DFT results

compound  symmetry  case  expt.  method  remark  calculated band gap [eV]
orthorhombic Mg2CuNiGe2  Ibam  (010) surface plane, t_film = 18.5 Å  -  HSE06  -  0.00
hexagonal CaCu2Ge  P63/mmc  (10-10) surface plane, t_film = 10.7 Å  -  HSEsol  -  0.00
tetragonal Sc2HfIr3  P4/mmm  (101) surface plane, t_film = 11.9 Å  -  PBEsol  -  0.00
rhombohedral CdSn3Se4  R-3m  (10-10) surface plane, t_film = 3.6 Å  -  PBEsol  doubtful: the gap is so narrow that the bands may be crossed or inverted  0.11
rhombohedral Ba2SrNb2O8  R-3m  -  -  LDA  -  4.26
monoclinic Cs4Rb4ZnHgBi4  C2/m  -  -  HSE06  -  0.85
NbWSnS6  Cm  sheet, 2 layers  -  r2SCAN+D3(BJ)-ATM  -  0.00
tetragonal MgNb2Ir3  P4/mmm  (110) surface plane, t_film = 6.2 Å  -  HSE06  -  0.00
anti-CdCl2-type caesium oxide  -  (11-20) surface plane, t_film = 8.3 Å  bulk Cs2O (R-3m): band gap 2.0 eV (approximate)  PBE0@PBE  -  2.71
Zr6FeGaSn  P-6  -  -  LDA  -  0.00
tetragonal La2Ni4P3  I-4m2  (100) surface plane, t_film = 7.9 Å  -  N12  -  0.00
IrCo  I41/amd  (001) surface, 9.3 Å film  -  HSE06  -  0.00
monoclinic Sr2AlGeAs  P21/m  -  -  HSE06  -  0.63
tetragonal CsCdAs  P4/nmm  (100) surface plane, t_film = 6.9 Å  -  HISS  -  1.03
ZrCoCuSi2  F222  -  -  r²SCAN  -  0.00
monoclinic HfTaS2Se2  Cm  sheet, number of layers: 2  -  HSEsol  -  0.00
monoclinic Mg3Ag2Ga9  C2/m  (100) surface plane, t_film = 12.0 Å  -  HSE12  -  0.00
tetragonal Sr4PbSe5  I4/m  -  -  PBEsol  -  2.14
tetragonal Rh5Cu  P4/mmm  (110) surface plane, t_film = 7.6 Å  -  r2SCAN+rVV10+SOC  -  0.00
tetragonal CeFe2P2  I4/mmm  (100) surface plane, t_film = 3.8 Å  -  HSE06  -  0.00
Li2ZrO3  Cmmm  (010) surface, 9.5 Å film  bulk Li2ZrO3 (C2/c): smallest direct gap 5.5 eV (powder, UV-vis diffuse reflectance)  HSE12s  -  5.62
hexagonal SrAs2O6  P63/mcm  (10-11) surface plane, t_film = 3.9 Å  -  PBEsol  -  3.40
cubic ZrAu2Al  Fm-3m  (110) surface plane, t_film = 7.0 Å  -  HSE06  -  0.00
orthorhombic Cu3AgO4  Fmmm  -  -  HSE06  -  0.00